First-principles data

NaBrF2 (P63/mmc, No. 194) was studied in DFT-PBEsol, where its lowest zone-centre optic mode frequency (negative when imaginary) equals -32.56 cm^-1, its mean electronic dielectric constant ε_∞ equals 2.439 and its mean long-wavelength refractive index equals 1.562.
Within DFT-PBEsol, chalcopyrite zinc tin phosphide (+1% biaxial strain in the (001) plane) (remark: without LO-TO splitting) is found to have an ω_max(Γ) of 345 cm^-1.
ZnCdAs2P2 (P1, No. 1) was studied in DFT-HSE06, where its density equals 4.909 g cm⁻³, its ⟨d_NN⟩ equals 2.386 Å, its mean nearest-neighbour (NN) distance of cadmium for a coordination number of 4 equals 2.689 Å and its mean nearest-neighbour (NN) distance of zinc for a coordination number of 4 equals 2.506 Å.
Within DFT-HSE06, Cs2ScBiTe4 (P2/m) is found to have a theoretical VBM–CBM gap of 2.06 eV.
Within DFT-HSE06, RuWCN (Amm2, No. 38) is found to have a theoretical VBM–CBM gap of 0.00 eV.
NaAg2AlCl6 (R3, No. 146) was studied in G0W0+BSE, where its binding energy E_b of the lowest-energy direct exciton equals 0.867 eV and its refractive index at 589 nm including excitonic effects equals 1.874.
Within MACE-MPA-0 (machine-learned potential), fct CoPt (-1.2% uniaxial strain along [110]) is found to have a lowest zone-centre optic mode frequency (negative when imaginary) of 142.0 cm^-1.
Within DFT-HSE06, MgZn3Se3Te (Pmm2, No. 25) (on the lattice of CdZn3Se3Te) is found to have a ⟨d_NN⟩ of 2.540 Å and a mean distance d_avg of the 4 nearest atoms from the Mg site of 2.592 Å.
Within rVV10, NbTe2 (R3m) (remark: without LO-TO splitting) is found to have an ω_max(Γ) of 224 cm^-1. As measured, NbTe2 (monoclinic distorted 1T, C2/m) has a highest zone-centre phonon of 254.1 cm⁻¹ (Raman spectroscopy).
CdI2Cl (C2, No. 5) was studied in DFT (LDA), where its electron effective mass equals 0.52 m0.
Within DFT-HSE06, platinum monoboride (P63/mmc, No. 194) is found to have a lowest zone-centre optic mode frequency (negative when imaginary) of 99.87 cm^-1.
MgCdZnWO6 (R3) was studied in DFT-PBEsol, where its lowest zone-centre optic mode frequency (negative when imaginary) equals 53.91 cm^-1, its mean electronic dielectric constant ε_∞ equals 5.223, its mean long-wavelength refractive index equals 2.285 and its birefringence Δn (n_e − n_o) equals -0.054.